DFT results

Compound & Symmetry & Case & Functional & Remark & Result & observed \\
\hline
triclinic GaPSSe$_{3}$ & #1 & - & PET-OMAD-S (machine-learned potential) & - & shear modulus (Hill average) 13.13 GPa; Young's modulus (Hill average) 32.24 GPa; Poisson's ratio (Hill average) 0.228; longitudinal speed of sound in a polycrystal 2.982 km/s; transverse speed of sound in a polycrystal 1.770 km/s; elastic Debye temperature 201.1 K & - \\
orthorhombic SiSnGe$_{2}$O$_{8}$ & #44 & - & r2SCAN & without LO-TO splitting & top optical phonon 883 cm⁻¹ & - \\
ReB2-type RuB$_{2}$ & - & uniaxial strain ε = +2% along [0001] & r²SCAN+SOC & - & volume 9 Å³ per atom & unstrained RuB2 (Pmmn): volume 8.97 Å³/atom (diffraction) \\
orthorhombic Li$_{2}$PdF$_{3}$Cl & #38 & - & PET-MAD-S 1.6 (machine-learned potential) & - & volume 14 Å³ per atom & - \\
rhombohedral HgBe$_{3}$S$_{2}$Te$_{2}$ & #160 & - & PET-OMat-S (machine-learned potential) & - & energy of formation -0.5 eV per atom & - \\
tetragonal Ga$_{2}$Se$_{2}$Te & #109 & under uniaxial strain of +1% in the [001] direction, other dimensions fixed & PBEsol & - & static permittivity 10 & - \\
orthorhombic intermetallic TaNbAu$_{3}$ & #63 & - & r2SCAN & - & lowest optical phonon at the zone centre (negative if imaginary) 56.12 cm⁻¹ & - \\
monoclinic barium strontium calcium sulfide BaSrCaS$_{3}$ & #12 & - & r2SCAN & - & mean distance from Ba to its 6 nearest neighbours 3.115 Å; mean distance from Sr to its 6 nearest neighbours 3.059 Å & - \\
hexagonal intermetallic ZnTi & #187 & - & HSE12 & - & density of states within about 0.2 eV of the Fermi level 0.463 states/eV per atom & - \\
Sr4SiGeO8 & F222 & - & AM05 & - & volume 16 Å³ per atom & - \\
cubic intermetallic TaZrMo$_{4}$ & #216 & - & MACE-MPA-0 (machine-learned potential) & - & bulk modulus 204 GPa & - \\
orthorhombic lead sulfide PbS$_{2}$ & #58 & - & r2SCAN & - & volume 28 Å³ per atom & - \\